Calculated properties

Crystal; Space group; Case; Functional; Remark; Result; observed
cubic SnS; P2_13; -; r2SCAN+rVV10; -; E_form -0.48 eV per atom; SnS (Pnma): formation enthalpy -100 kJ/mol (298 K)
orthorhombic WMg2CaN4; Pmn2_1; -; DFT-r2SCAN; -; mean atomic volume 14.0 Å^3/atom; -
monoclinic AlCuS2; P2_1; -; DFT-HSE06; -; mean atomic volume 19.2 Å^3/atom; AlCuS2 (I-42d): volume 18.38 Å³/atom (diffraction)
GaSiP2ON5; P1; temperature: 300; DFT-r2SCAN; -; "lattice thermal conductivity along the most conductive direction at 300 K (BTE, r2SCAN) 45.82 W/(m·K); isotopically pure average lattice thermal conductivity at 300 K (r2SCAN, BTE) 40.11 W/(m·K); relative weight of four-phonon processes in the scattering of heat-conducting phonons at 300 K (r2SCAN Boltzmann transport) 5.1 %; phonon mean free path at 50% cumulative lattice thermal conductivity at 300 K (BTE, r2SCAN) 299.6 nm; lattice thermal conductivity along the a axis at 300 K from the Boltzmann transport equation with r2SCAN 36.33 W/(m·K); phonon thermal conductivity along b at 300 K from r²SCAN Boltzmann transport calculations 33.29 W/(m·K)"; -
rhombohedral Sn2TiHfO6; R3; -; an independent-particle absorption spectrum (r2SCAN, shifted to HSE06's gap); -; "calculated energy of the absorption threshold above the fundamental gap 0.50 eV; birefringence at a wavelength of 589 nm 0.105; refractive index at 589 nm 2.12"; -
Mg3ZnO4; Cm; -; r2SCAN+rVV10; -; "ρ 3.58 g/cm^3; formation energy ΔEcp relative to the most competing phases 98 meV per atom; atomization energy per atom 4.90 eV per atom"; -
rhombohedral Mo3C2; R-3m; -; DFT-r2SCAN; -; E_form 0.04 eV per atom; Mo3C2 (phase not stated): formation enthalpy -64 kJ/mol, or -0.133 eV/atom
tetragonal Ba3Si4C2; I4/mcm; -; DFT-HSE06; -; calculated minimum direct band gap 0.81 eV; -
orthorhombic Pt2NiCdO6; Cmmm; temperature: 300; r2SCAN+U; -; "largest eigenvalue of κ_lat (r2SCAN+U, phonon BTE, T = 300 K) 56.95 W/(m·K); average κL at 300 K without isotope scattering (r2SCAN+U, phonon BTE) 42.78 W/(m·K); r2SCAN+U BTE 4ph share of heat-carrying phonon scattering at T = 300 K 6.8 %; Λ50 (r2SCAN+U phonon BTE, 300 K) 237.4 nm; κL along a at 300 K (BTE, r2SCAN+U) 35.34 W/(m·K); lattice thermal conductivity along the b axis at 300 K (BTE, r2SCAN+U) 32.37 W/(m·K)"; -
hexagonal YSi2(21-30) slab; -; -; DFT-r2SCAN; -; specific surface energy 0.64 J m⁻²; -
tetragonal Al2Ru; I4/mmm; -; DFT-r2SCAN; -; mean atomic volume 13.7 Å^3/atom; -
Li4C4As; P21/m; -; DFT-r2SCAN; -; "ρ 2.28 g/cm^3; atomization energy per atom 4.71 eV per atom; density of states at the Fermi level 0.223 per eV per atom"; -
RbKTiMoN4; Pca21; -; DFT-r2SCAN; -; net magnetization 0.00 μB/atom; -
orthorhombic PtNiO2; Pmna; -; r2SCAN+U; -; mean atomic volume 11.9 Å^3/atom; -
beta-SiB3; -; -; r2SCAN+rVV10; -; mean atomic volume 10.2 Å^3/atom; -
rhombohedral Al3Mg3N5; R3m; -; DFT-r2SCAN; -; high-frequency dielectric constant ε∞ (r2SCAN) 4.46; -
orthorhombic ThLaSbSiO4; Pbcm; -; DFT-r2SCAN; -; net magnetization 0.00 μB/atom; -
tetragonal VTi2O6; P4_2/mnm; -; r2SCAN+rVV10; -; E_form -3.12 eV per atom; -
SrZnOSe; Cmcm; -; rev-vdW-DF2; -; E_form -1.81 eV per atom; -
γ-SeO2(101) slab; -; -; r2SCAN+rVV10; perhaps lowered by a distortion; specific surface energy 0.63 J m⁻²; -
tetragonal Ti3N3F; P4/mmm; -; DFT-r2SCAN; -; "ρ 4.77 g/cm^3; formation energy ΔEcp relative to the most competing phases 5 meV per atom; atomization energy per atom 6.40 eV per atom; density of states at the Fermi level 0.24 per eV per atom"; -
L12 ZrAl3; Pm-3m; -; DFT-r2SCAN; -; E_form -0.50 eV per atom; ZrAl3 (I4/mmm): formation enthalpy -206 kJ/mol (at 298 K, by solution calorimetry)
monoclinic Y4C7; P2_1/c; -; DFT-HSE06; -; calculated band gap 1.18 eV; -
wurtzite MnSe(10-10) slab; -; -; DFT-r2SCAN; -; specific surface energy 0.45 J m⁻²; -